Task: estimate the PET-OMat-S (machine-learned potential) result for ordered In<sub>0.75</sub>Ga<sub>0.25</sub>Te (space group I-42m, no. 121).
Answer: volume 32.6 Å³ per atom

Q: What does DFT (PBE) give for the Ca<sub>3</sub>NAs (001) surface (space group Pnma, no. 62) (13.3 Å film)?
A: The ionization potential is 1.21 eV.

Task: estimate the PET-OMAD-S (machine-learned potential) result for the Hf<sub>3</sub>Zr<sub>3</sub>SiC<sub>2</sub>N<sub>3</sub> (010) surface (space group Cm, no. 8) (10.0 Å film).
Answer: surface energy 3.22 J/m²

Task: estimate the DFT (PBEsol) result for the CoAgAl (11-20) surface (space group P3m1, no. 156) (4.2 Å film) (remark: doubtful: it includes the strain energy of another functional's geometry).
Answer: surface energy 1.71 J/m²

Q: What does PW91 give for the CoCu<sub>2</sub> (11-20) surface (space group P-3m1, no. 164) (6.2 Å film)?
A: The work function is 4.49 eV.

Task: estimate the DFT (LDA) result for the (11-20) surface of PdCoOSe (space group R3m) (9.5 Å film).
Answer: work function 5.25 eV

Task: estimate the DFT (r2SCAN) result for the (110) surface of ScInN2 (space group P4/mmm) (4.6 Å film) (remark: doubtful: it includes the strain energy of another functional's geometry).
Answer: surface energy 1.06 J/m²

Task: estimate the vdW-DF-C09 result for Sn2Ge3 (space group C2/m) (remark: doubtful: it includes the strain energy of another functional's geometry).
Answer: formation energy 0.03 eV per atom

Task: estimate the DFT (PBEsol) result for In<sub>2</sub>AlAs<sub>3</sub> (space group Pm, no. 6) (remark: doubtful: the gap is so narrow that the bands may be inverted).
Answer: mean electron effective mass 0.03 electron masses

Task: estimate the rVV10 result for a substitutional Sn impurity at the Al site in Ge<sub>2</sub>SbAlTe<sub>5</sub> (space group P3m1, no. 156) (1 in 4) (remark: doubtful).
Answer: lattice constant c 17.17 Å

Task: estimate the DFT (PBE) result for Al<sub>5</sub>GaPAs<sub>2</sub>Sb<sub>3</sub> (space group Pm, no. 6).
Answer: hole mass (harmonic mean over directions) 0.305 m_e and energy of mixing from Ga6PAs2Sb3 and Al6PAs2Sb3 in the Pm structure 10.40 meV/atom

Task: estimate the DFT (PBEsol) result for the Sc<sub>2</sub>CO (10-10) surface (space group R-3m, no. 166) (5.6 Å film).
Answer: work function 3.74 eV

Q: What does HSEsol give for a 2D form of Sb<sub>2</sub>SeTe<sub>2</sub> (space group R3m, no. 160) (1 layer) (remark: doubtful)?
A: The electron affinity is 4.05 eV.

Task: estimate the rev-vdW-DF2 result for the (111) surface plane of NiSi<sub>2</sub> (nickel disilicide) (space group Fm-3m, no. 225) (9.3 Å film) (remark: doubtful: it includes the strain energy of another functional's geometry).
Answer: surface energy 1.24 J/m²

Task: estimate the non-SCC DFTB+LJ (tight binding) result for the (10-10) surface of w-BN (space group P63mc) (6.6 Å film).
Answer: surface energy -1.95 J/m²

Task: estimate the DFT (r2SCAN) result for PdNiSi (space group P-62m, no. 189).
Answer: density of states within about 0.2 eV of the Fermi level 0.239 states/eV per atom

Q: What does DFT (PBEsol) give for Ba2N2C2S2ICl (space group Pm)?
A: The calculated band gap is 3.94 eV.

Q: What does DFT (LDA) give for In2GaAlSb3As (space group Pm)?
A: The energy of mixing from In2GaAlAs4 and In2GaAlSb4 in the R3m structure is 15.26 meV/atom.

Q: What does vdW-DF-C09 give for In substituting for Pt (site 2 of 3) in Pt3SSe5 (space group P3m1) (1 in 12) (remark: doubtful: it includes the strain energy of another functional's geometry)?
A: The substitution energy is -0.49 eV.

Q: What does hybrid DFT (HSE06) give for the (11-20) surface of wurtzite InN (space group P63mc) (10.6 Å film)?
A: The calculated band gap is 1.13 eV.
Experimentally, bulk InN (P63mc) has a band gap of 0.7 eV (300 K, direct).

Task: estimate the DFT (LDA) result for a sheet of Ge4NF4Cl (space group Cm) (2 layers) (remark: doubtful).
Answer: mean electron effective mass 5.42 electron masses

Q: What does PBEsol+D3 give for In<sub>6</sub>Se<sub>3</sub>Te<sub>2</sub>S (space group Cm, no. 8)?
A: The calculated band gap is 0.20 eV.

Task: estimate the DFT (PBE) result for a neutral Ni vacancy in Li<sub>2</sub>NiIn (space group F-43m, no. 216) (32-atom cell).
Answer: density of states within about 0.4 eV of the Fermi level 0.435 states/eV per atom

Q: What does DFT (LDA) give for the (110) surface plane of HgTe (mercuric telluride) (space group F-43m, no. 216) (4.7 Å film)?
A: The calculated band gap is 1.17 eV.
Measurements on bulk HgTe (F-43m) find a band gap of 0 eV (a semimetal, at an unstated temperature).